At the r2SCAN+rVV10 level, rock-salt YbS (remark: without LO-TO splitting) shows a maximum zone-center phonon frequency (no LO-TO splitting) of 236 cm⁻¹. Experiment gives it a zone-centre TO phonon of 199 cm⁻¹ (IR). At the PBE0 level, orthorhombic GdFeO3 (remark: without LO-TO splitting) shows a maximum zone-center phonon frequency (no LO-TO splitting) of 667 cm⁻¹. Measurements on it find a highest zone-centre phonon of 640.5 cm⁻¹ (powder, 80 K, Raman).